DFT results

Task: estimate the LDA result for InMo3Se3 (P63/m, hexagonal) (-1.5% uniaxial strain along [11-20]).
Answer: volume per atom 20.5 Å³/atom

Task: estimate the PET-OMat-S (machine-learned potential) result for Ti8C5 (R-3m, rhombohedral) (-1.2% biaxial strain in the (0001) plane).
Answer: volume per atom 12.2 Å³/atom

Task: estimate the r²SCAN result for GaIn5As6 (P-4m2, tetragonal) (at 1 GPa).
Answer: volume per atom 27.1 Å³/atom

Task: estimate the r²SCAN result for NiAs-type NbS.
Answer: volume per atom 15.6 Å³/atom
Experiment gives NbS (P63/mmc) a volume of 15.42 Å³/atom (diffraction).

Task: estimate the MACE-MPA-0 (machine-learned potential) result for FeTiBi2O6 (Amm2, orthorhombic) (-4.5% biaxial strain in the (001) plane).
Answer: volume per atom 15.1 Å³/atom

Task: estimate the GFN1-xTB (tight binding) result for Ge3Si11 (R3m, rhombohedral) (-0.5% uniaxial strain along [0001]).
Answer: volume per atom 22.3 Å³/atom

Task: estimate the EAM (force field) result for B2 AlNi (Pm-3m, cubic) (at 2.5 GPa).
Answer: volume per atom 11.2 Å³/atom
In experiments on AlNi (Pm-3m) at ambient pressure, the volume is 11.96 Å³/atom (diffraction).

Q: What does GGA-PBE give for TlNbO4 (Cmmm)?
A: The volume per atom is 13.8 Å³/atom.

Q: What does LDA give for SnSiC2 (P-4m2, tetragonal) (+0.5% biaxial strain in the (100) plane)?
A: The volume per atom is 12.7 Å³/atom.

Q: What does SevenNet-l3i5 (machine-learned potential) give for Hf3Si3N8 (R3, rhombohedral)?
A: The volume per atom is 11.7 Å³/atom.

Task: estimate the r²SCAN+D3(BJ)-ATM result for MoWS2Se2 (P-6m2, hexagonal) (-1% biaxial strain in the (0001) plane).
Answer: volume per atom 19.1 Å³/atom

Task: estimate the GGA-PBEsol result for Pt4MgLi (P-6, hexagonal) (+3.6% biaxial strain in the (0001) plane).
Answer: volume per atom 15.3 Å³/atom

Q: What does GGA-PBE give for rock salt SrSe (Fm-3m, cubic)?
A: The volume per atom is 31.1 Å³/atom.
In the lab, it shows a volume of 30.23 Å³/atom (diffraction).

Task: estimate the SevenNet-0 (machine-learned potential) result for CuAl2-type CuIn2 (I4/mcm).
Answer: volume per atom 20.4 Å³/atom

Q: What does LDA give for zinc blende CdS?
A: The volume per atom is 24.2 Å³/atom.
Measurements on it find a volume of 24.81 Å³/atom (diffraction).

Task: estimate the GGA-PBEsol result for Ba (Fm-3m).
Answer: volume per atom 58.8 Å³/atom
In the lab, Ba (Im-3m) shows a volume of 63.44 Å³/atom (300 K, diffraction).

Task: estimate the MEAM (force field) result for Ti (P6/mmm) (+1% biaxial strain in the (10-10) plane).
Answer: volume per atom 17.7 Å³/atom
As measured, unstrained Ti (P63/mmc) has a volume of 17.64 Å³/atom (diffraction).

Task: estimate the r²SCAN result for SrMnSbF (P4/nmm) (+0.75% biaxial strain in the (001) plane).
Answer: volume per atom 22.3 Å³/atom

Q: What does SevenNet-l3i5 (machine-learned potential) give for Pb5Sb (R32, rhombohedral)?
A: The volume per atom is 31.3 Å³/atom.

Q: What does GGA-PBE give for NiRuHf2 (P4/mmm, tetragonal)?
A: The volume per atom is 16.7 Å³/atom.

Task: estimate the PET-MAD-S 1.6 (machine-learned potential) result for Mg6ZnO7 (R-3m) (-0.75% biaxial strain in the (10-10) plane).
Answer: volume per atom 9.2 Å³/atom

Q: What does rev-vdW-DF2 give for Al2PSb (P-4m2, tetragonal) (-1.2% uniaxial strain along [100])?
A: The volume per atom is 25.0 Å³/atom.

Task: estimate the r²SCAN result for CuRuTaTi (F-43m, cubic) (at 6 GPa).
Answer: volume per atom 14.6 Å³/atom

Task: estimate the PET-OMAD-S (machine-learned potential) result for WTa2C3 (C2/m, monoclinic) (-0.5% biaxial strain in the (001) plane).
Answer: volume per atom 10.7 Å³/atom